Calculated properties

According to SCAN, GaSe2 in P1 (uniaxial strain ∥ [100]: +1.6%) (remark: doubtful) has a hole mass (harmonic mean over directions) of 1.367 m_e.
Measurements on Rh3Ti (Pm-3m) find a volume of 13.96 Å³/atom (diffraction). At the r²SCAN level, Rh3Ti in P6_3/mmc shows a volume of 14 Å³ per atom.
At the GGA-PBEsol level, ZnMg3Se3Te in Pmm2 (constrained to the Cd3ZnSe3Te lattice) shows a computed band gap of 1.4 eV.
According to r2SCAN+D3(BJ), V2Sn2STe7 in P3m1 has a volume of 27 Å³ per atom.